Simulation summary

r2SCAN meta-GGA predicts that Ag2CuIn [No. 156] (P = 2 GPa) has a change in cell volume of -2.314 %.
MS2 gives K2PbSnCl6 [No. 123] (remark: doubtful: it includes the strain energy of another functional's geometry) an E_form of -1.45 eV/atom.
As measured, unstrained ZnS (SiC-type polytype, c = 46.79 A, R3m) has a = 3.822, c = 46.79 Å. As measured, unstrained ZnS (wurtzite, P63mc) has a density of 4 g/cm³ (293 to 298 K). DFT (PBEsol) predicts that 18R-ZnS (+1% uniaxial strain parallel to [0001]) has a unit cell dimension a of 3.778 Å, a lattice constant c of 56.31 Å, a density ρ of 4.183 g/cm^3, a mean nearest-neighbour (NN) spacing of 2.323 Å, a shortest Zn nearest-neighbour distance of 2.322 Å and a d_max from Zn to its first coordination shell of 2.334 Å.
DFT (PBE) gives IrCoGeSi [P21] (+3% biaxial strain in the (001) plane) a cell volume per atom of 13.4 Å3/atom.
SCAN gives AuAg4 [No. 166] a density of states within about 0.2 eV of the Fermi energy of 0.246 states/eV per atom.
PBE0 gives SrAl2TiO6 [R32] a calculated energy gap of 3.82 eV.
DFT (PBE) gives YNb [P-6m2] an E_form of 0.48 eV/atom.
revTPSS predicts that WMo [No. 141] (remark: doubtful: it includes the strain energy of another functional's geometry) has an energy relative to the ordered Cmmm structure of -0.049 meV atom⁻¹.
PBE+D3(BJ) gives InSbSe2Te [No. 160] a modulus of rigidity (Hill average) of 17.98 GPa, a VRH-averaged elastic modulus E of 46.67 GPa, a c11 of 80.17 GPa, a c12 of 31.61 GPa, a c13 of 24.56 GPa and a c33 of 43.56 GPa.
MACE-MPA-0 (machine-learned potential) predicts that LaLu2NbO7 [No. 63] has a minimum optical phonon frequency ω_min at the Γ point (imaginary modes negative) of -89.17 1/cm.
DFT-LDA predicts that GeSi5C6 [No. 156] (cell parameters taken from SnSi5C6) has a me* of 0.46 mₑ.
DFT (PBE) predicts that Ti2PtCu [No. 99] has a calculated energy gap of 0.00 eV.
MACE-MPA-0 (machine-learned potential) gives Cd2SeTe [No. 123] (remark: without LO-TO splitting) a top zone-centre optical mode of 122 1/cm.
DFT (PBEsol) gives GaAlAsSb [No. 156] (sheared by +1.8% between the [1-100] and [0001] axes) (remark: without LO-TO splitting) a top zone-centre optical mode of 355 1/cm.
DFT (PBEsol) gives Ba2ZrMoO6 [Fm-3m] (remark: doubtful) a maximum spin magnetic moment on a single atom of 0.409 Bohr magnetons.
DFT (PBE) predicts that NiSi [Pmmn] (+1% uniaxial strain along [010]) has a density of states within about 0.2 eV of the Fermi energy of 0.276 states/eV per atom and an average Fermi velocity of 5.760 10⁵ m/s.
PBE+SOC gives omega-Hf a density of states within about 0.2 eV of the Fermi energy of 0.850 states/eV per atom.
Measurements on unstrained MgAg3 (Pm-3m) find a volume of 17.34 Å³/atom (diffraction). EAM (force field) gives L12 MgAg3 (under biaxial strain of +1.5% in the (001) plane) a cell volume per atom of 18.3 Å3/atom.
GFN1-xTB (tight binding) gives Ge3C [No. 115] an incompressibility of 98 GPa.
PET-OMat-S (machine-learned potential) gives Ag3Cu3Sn2 [No. 25] (under biaxial strain of -2% in the (001) plane) an energy relative to the unstrained structure of 2.940 meV atom⁻¹ and an average in-plane stress (tensile positive) of -1.393 GPa.
SevenNet-0 (machine-learned potential) gives Sr3AsSb [No. 221] a cell volume per atom of 40.2 Å3/atom.
DFT (PBE) predicts that AuZn3 [Pm-3m] has a density ρ of 10.51 g/cm^3, a mean nearest-neighbour (NN) spacing of 2.801 Å, a unit cell dimension a of 3.961 Å and an average distance from the Zn site to its 12 nearest neighbors of 2.801 Å.
DFT (PBE) predicts that TiHfCN [No. 123] (under biaxial strain of -1% in the (001) plane) has a density of states within about 0.2 eV of the Fermi energy of 0.310 states/eV per atom, an average Fermi velocity of 6.432 10⁵ m/s, an energy relative to the unstrained structure of 4.158 meV atom⁻¹ and an average in-plane stress (tensile positive) of -6.102 GPa.
DFT (PBEsol) predicts that YB3O6 [No. 72] (under biaxial strain of -2.4% in the (100) plane) has a calculated Eg (direct) of 5.426 eV.